Q: What does r2SCAN give for CsO₃Cl (P2₁/m)?
A: The volume per atom is 22 Å^3/atom.
In the lab, CsO3Cl (R3m) shows a volume of 19.67 Å³/atom (298 K, diffraction).

Task: estimate the PET-MAD-S 1.6 (machine-learned potential) result for Al₂In₄PAs₅ (P3m1) (remark: without LO-TO splitting).
Answer: ω_max(Γ) 420 cm⁻¹

Task: estimate the DD-r2SCANH result for fergusonite lutetium niobate.
Answer: calculated electronic band gap 6.0 eV

Q: What does MS1 give for TlTi₂ (I4/mmm)?
A: The E_form is -0.1 eV atom⁻¹.

Task: estimate the r2SCAN result for V₂HfBaO₈ (P3̄m1).
Answer: calculated smallest direct gap 3.482 eV

Q: What does LDA give for Cu₃Ni (P4/mmm) (remark: doubtful: it includes the strain energy of another functional's geometry)?
A: The E_form is 0.0 eV atom⁻¹.

Q: What does OFR2 give for LaRu2Ga3 (P6/mmm)?
A: The volume per atom is 18 Å^3/atom.

Q: What does r2SCAN give for Au₂LaSrP₂ (P3̄m1) (-3.6% uniaxial strain along [11-20], other dimensions held)?
A: The lowest zone-centre optic mode frequency (negative when imaginary) is 62.90 cm⁻¹.

Q: What does r2SCAN give for WLuSr₂O₆ (C2/m)?
A: The volume per atom is 14 Å^3/atom.

Task: estimate the MACE-MPA-0 (machine-learned potential) result for ZnCuMg (Imma).
Answer: E_form -0.2 eV atom⁻¹

Task: estimate the r2SCAN+D3(BJ) result for Ga₄HgP₄Se (R3m).
Answer: orientationally averaged effective hole mass (harmonic average) 0.326 m0

Q: What does r2SCAN give for Zn₂PdMg (P4/mmm)?
A: The volume per atom is 15 Å^3/atom.

Task: estimate the HSE06 result for Sr2AgAuO4 (C2/m) (+0.5% biaxial strain in the (100) plane).
Answer: calculated smallest direct gap 1.931 eV, strain energy 0.332 meV atom⁻¹ and mean in-plane stress σ_∥ (positive = tensile) 0.696 GPa

Task: estimate the optB88-vdW result for D03 Fe₃Ge (-1.2% uniaxial strain along [111]).
Answer: magnetic moment 1.3 μB per atom
As measured, unstrained Fe3Ge (Fm-3m) has a saturation moment per atom of 1.323 μB (saturation magnetisation).

Q: What does r2SCAN give for PtO2F (C2221) (remark: doubtful: two programs disagree under PBEsol)?
A: The mass density is 7.555 g cm⁻³, the a-axis length is 6.427 angstrom, the unit cell dimension b is 6.448 angstrom and the unit-cell edge length c is 5.221 angstrom.

Q: What does PBEsol give for La2O2Te (P-3m1)?
A: The orientationally averaged effective hole mass (harmonic average) is 0.537 m0, the G_Hill is 46.53 GPa, the E_Hill is 118.9 GPa, the second-order elastic constant C11 is 138.9 GPa and the second-order elastic constant C12 is 61.49 GPa.

Q: What does MVS give for TlCaSbBr₃Cl₃ (P1)?
A: The calculated electronic band gap is 3.3 eV.

Q: What does optB88-vdW give for Al₃BNP₃ (Cm) (at 4 GPa)?
A: The calculated electronic band gap is 0.4 eV.

Task: estimate the PBEsol+DMFT result for CrCa₂SbO₆ (C2/m).
Answer: largest lasting magnetic moment of any d shell in the paramagnetic regime 2.918 μB and maximum instantaneous local moment of a d shell 3.058 μB

Q: What does LDA give for Cr₃N₂ (R3̄m) (-0.8% uniaxial strain along [1-100])?
A: The calculated electronic band gap is 0.0 eV.

Task: estimate the PBEsol result for Sn2TaNbO7 (Cm) (+2% uniaxial strain along [001]).
Answer: static ε_r 36

Q: What does HSE06 give for CaPdH2 (R-3m)?
A: The calculated smallest direct gap is 1.102 eV.

Q: What does HSE06 give for Ru₂WNbTa₂ (Cmmm) (-1.5% uniaxial strain along [001])?
A: The lowest zone-centre optic mode frequency (negative when imaginary) is 102.6 cm⁻¹.

Q: What does HSE12 give for Ta4ZnPd5 (Cmmm)?
A: The density of electronic states g(E) within roughly 0.2 eV on either side of the Fermi level is 0.571 states/eV per atom.

Q: What does WC give for NiPdO₂ (R3̄m) (remark: without LO-TO splitting)?
A: The ω_max(Γ) is 633 cm⁻¹.

Task: estimate the HISS result for Ga₄In₃P₇ (R3m).
Answer: calculated smallest direct gap 2.019 eV

Q: What does MACE-MPA-0 (machine-learned potential) give for AlHg₂CuTe₄ (I4̄2m)?
A: The bulk elastic modulus is 40 GPa.

Task: estimate the HISS+SOC result for Pb₂AcKSe₄ (I4/mmm).
Answer: calculated electronic band gap 0.8 eV

Task: estimate the r2SCAN result for SnPd₂Lu (Fm3̄m) (on the lattice of ScPd2Sn).
Answer: density of electronic states g(E) within roughly 0.2 eV on either side of the Fermi level 0.396 states/eV per atom, Fermi velocity averaged over the Fermi surface 6.048 10⁵ m/s, orientationally averaged unscreened plasma frequency 4.840 eV and ⟨ρλ⟩ (orientational average) 13.84 10⁻¹⁶ Ω m²

Q: What does LDA give for ScGa2AlN4 (P3m1)?
A: The E_form is -1.3 eV atom⁻¹.

Q: What does HISS give for CaZn2 (Imma)?
A: The calculated electronic band gap is 0.0 eV.

Q: What does HSEsol give for Zn₄Pd₃Rh (P4/mmm)?
A: The lowest zone-centre optic mode frequency (negative when imaginary) is 90.23 cm⁻¹.